Simulation summary

Task: estimate the SevenNet-l3i5 (machine-learned potential) result for TaVS₅ (I4mm).
Answer: average volume per atom 31.9 Å³/atom

Q: What does SevenNet-l3i5 (machine-learned potential) give for CdPO3 (R3) (+1.2% uniaxial strain along [0001])?
A: The average volume per atom is 18.0 Å³/atom.

Q: What does PBEsol give for InS (P6₃mc)?
A: The average volume per atom is 26.7 Å³/atom.
As measured, InS (Pnnm) has a volume of 23.29 Å³/atom (diffraction).

Task: estimate the CHGNet 0.3.0+D3(BJ) (machine-learned potential) result for chalcopyrite CuGaTe₂ (remark: doubtful: it relaxed to a cell whose proportions differ from the given one's by over 8%).
Answer: average volume per atom 26.2 Å³/atom

Task: estimate the PET-OMat-S (machine-learned potential) result for InGa₂Sb₃ (Imm2).
Answer: average volume per atom 32.1 Å³/atom

Q: What does PBE+D3(BJ) give for 2H-WSe₂?
A: The average volume per atom is 19.9 Å³/atom.
Experiment gives it a volume of 20.26 Å³/atom (diffraction).

Q: What does SevenNet-0 (machine-learned potential) give for Nb₂P₅ (Pnma) (-1% biaxial strain parallel to (001))?
A: The average volume per atom is 15.9 Å³/atom.

Q: What does r2SCAN give for SiGe (P3m1)?
A: The average volume per atom is 21.3 Å³/atom.

Task: estimate the PET-OMAD-S (machine-learned potential) result for TaNbP₂ (Pmm2) (Pmm2 site ordering, fraction of unlike pairs = 25%).
Answer: average volume per atom 15.5 Å³/atom

Q: What does PET-OMAD-S (machine-learned potential) give for Zn₂WGeO₆ (R3)?
A: The average volume per atom is 11.9 Å³/atom.

Q: What does PBE give for Cr₆Fe₆C (Fd3̄m)?
A: The average volume per atom is 10.8 Å³/atom.

Task: estimate the rVV10 result for Ta₂NbCN₂ (Pm).
Answer: average volume per atom 12.0 Å³/atom

Task: estimate the PET-MAD-S 1.6 (machine-learned potential) result for Ga₂Al₃N₂As₃ (R3m).
Answer: average volume per atom 17.6 Å³/atom

Task: estimate the PBE result for cristobalite-type AlPO4 (I-4).
Answer: average volume per atom 16.1 Å³/atom
When AlPO4 (P3121) is measured, the volume is 12.89 Å³/atom (diffraction).

Task: estimate the MACE-MPA-0 (machine-learned potential) result for Sr₂ZrNbO₆ (P4/mmm).
Answer: average volume per atom 14.2 Å³/atom

Task: estimate the PBEsol result for Fe₃Ni (P4/mmm).
Answer: average volume per atom 11.1 Å³/atom

Task: estimate the optB88-vdW result for GeSiC₂ (P6̄m2) (at a pressure of 2 GPa).
Answer: average volume per atom 14.8 Å³/atom

Task: estimate the PBE result for Ti (P6/mmm) (+1.6% biaxial strain in the (11-20) plane).
Answer: average volume per atom 17.5 Å³/atom
Measurements on unstrained Ti (P63/mmc) find a volume of 17.66 Å³/atom (diffraction).

Task: estimate the PET-OMat-S (machine-learned potential) result for Ga4N (Pm-3m).
Answer: average volume per atom 16.9 Å³/atom

Q: What does TPSS give for Mo3W5N8 (C2/m) (-2.4% uniaxial strain along [001])?
A: The average volume per atom is 10.0 Å³/atom.

Q: What does PBE give for SnO₂ (P6₃/mmc)?
A: The average volume per atom is 29.5 Å³/atom.
As measured, SnO2 (P42/mnm) has a volume of 11.92 Å³/atom (diffraction).

Task: estimate the PET-OMat-S (machine-learned potential) result for TiSi (Cmmm) (+4.5% biaxial strain parallel to (010)).
Answer: average volume per atom 14.7 Å³/atom

Q: What does PET-OMAD-S (machine-learned potential) give for Ge2ScSb3Te4Se4 (Cm)?
A: The average volume per atom is 27.9 Å³/atom.

Q: What does r2SCAN give for NbP (I4₁md)?
A: The average volume per atom is 15.9 Å³/atom.